Compound & Space group & System & Theory & Remark & Result & experiment \\
\hline
rhombohedral lanthanum gallium oxide & - & +1.2% uniaxial deformation along [1$\bar{1}$00] & r²SCAN & - & lowest optical phonon at the zone centre (negative if imaginary) 27.40 cm⁻¹; mean electronic relative permittivity 4.653; long-wavelength refractive index (mean over directions) 2.157 & - \\
Mn6FeCoNi4 & I4/mmm & - & optB86b-vdW & - & density of states within about 0.4 eV of the Fermi level 0.957 states/eV per atom; spin polarisation near the Fermi level 7.03 %; largest spin moment on one atom 3.370 μB & - \\
Ba$_2$LaNbO$_6$ & C2/m & - & r²SCAN & - & volume 16.2 Å³/atom & volume = 16.10 Å³/atom (diffraction) \\
Ga$_4$Sb$_3$P & P$\bar{4}$3m & -4.5% strain along the [111] axis, no transverse cell relaxation & PBEsol & - & lowest optical phonon at the zone centre (negative if imaginary) 49.29 cm⁻¹ & - \\
KAuTe & F$\bar{4}$3m & - & r²SCAN & - & energy of formation -0.48 eV/atom & - \\
ZnAu$_3$ & Pm$\bar{3}$m & - & HSE06 & - & elastic constant C44 36.13 GPa; Poisson's ratio (Hill average) 0.417; longitudinal speed of sound in a polycrystal 3.237 km/s; transverse speed of sound in a polycrystal 1.222 km/s; elastic Debye temperature 161.2 K & - \\
Na3LuO3 & Pm-3m & - & r²SCAN0 & - & calculated band gap 4.04 eV & - \\
RbCa$_2$Cl$_5$ & Immm & - & PBEsol & - & lowest optical phonon at the zone centre (negative if imaginary) 40.52 cm⁻¹ & - \\
LuH$_2$Se$_2$Cl & P2$_1$/m & - & PBEsol & doubtful & hole mass (harmonic mean over directions) 0.546 m_e & - \\
Ba$_2$RuInO$_6$ & Fm$\bar{3}$m & - & HSE06 & not the ground state & hole mass (harmonic mean over directions) 2.213 m_e; shear modulus (Hill average) 86.68 GPa; Young's modulus (Hill average) 219.8 GPa; elastic constant C11 276.9 GPa; elastic constant C12 98.09 GPa; elastic constant C44 84.91 GPa & - \\
Hg$_2$ZnSe$_2$Te & I$\bar{4}$m2 & - & r²SCAN & - & lattice constant a 4.325 Å; lattice constant c 18.54 Å; density 7.201 g/cm³; mean distance to the nearest neighbour 2.614 Å; mean distance from Zn to its 4 nearest neighbours 2.503 Å & - \\
RbCu3OSe & P3m1 & - & MACE-MPA-0 (machine-learned potential) & - & shear modulus (Hill average) 4.34 GPa; Young's modulus (Hill average) 12.23 GPa; elastic constant C11 39.46 GPa; elastic constant C12 28.86 GPa; elastic constant C13 15.40 GPa; elastic constant C33 22.22 GPa & - \\
In3GaAs3Sb & R3m & - & HSE06 & - & lowest optical phonon at the zone centre (negative if imaginary) 36.57 cm⁻¹ & - \\
AgZrPO$_5$ & C2/c & - & RS-DDH & - & calculated band gap 5.65 eV & - \\
Au2CdSnS3Se & Cm & - & WC & doubtful: the gap is so narrow that the bands may be inverted & hole mass (harmonic mean over directions) 0.452 m_e & - \\
AgCuGa2Se4 & I-42m & - & GW (G0W0 from HSE06) & - & calculated smallest direct gap 0.919 eV & - \\